DFT results

Task: estimate the hybrid DFT (HSE06) result for Ag$_{3}$AuIn$_{5}$Sn$_{3}$ (Cm).
Answer: E$_{f}$ -0.05 eV/atom

Q: What does DFT-LDA give for Ag$_{2}$CdSnSTe$_{3}$ (Cc) (remark: doubtful: it includes the strain energy of another functional's geometry)?
A: The E$_{f}$ is -0.15 eV/atom.

Task: estimate the DFT (PBEsol) result for Au$_{2}$CdZn (P4/mmm) (input structure: Cmmm, No. 65).
Answer: E$_{f}$ -0.18 eV/atom

As measured, Sb2O5 (C2/c) has a formation enthalpy of -971.9 kJ/mol (298 K, Barin thermochemical tables).
Task: estimate the SevenNet-0 (machine-learned potential) result for Sb$_{2}$O$_{5}$ (antimony pentoxide) (Pbam).
Answer: E$_{f}$ -1.24 eV/atom

Q: What does rSCAN give for PdLi$_{8}$ (I4/mmm) (remark: doubtful: it includes the strain energy of another functional's geometry)?
A: The E$_{f}$ is -0.11 eV/atom.

Task: estimate the SCAN result for W$_{4}$Ru$_{3}$Ir (Fmm2) (remark: doubtful: it includes the strain energy of another functional's geometry).
Answer: E$_{f}$ -0.01 eV/atom

Task: estimate the DFT (PBEsol) result for CoRu$_{7}$ (Fm$\bar{3}$m).
Answer: E$_{f}$ 0.14 eV/atom

Task: estimate the DFT-LDA result for Ru$_{2}$CoAgAl$_{6}$ (Amm2) (remark: doubtful: it includes the strain energy of another functional's geometry).
Answer: E$_{f}$ -0.46 eV/atom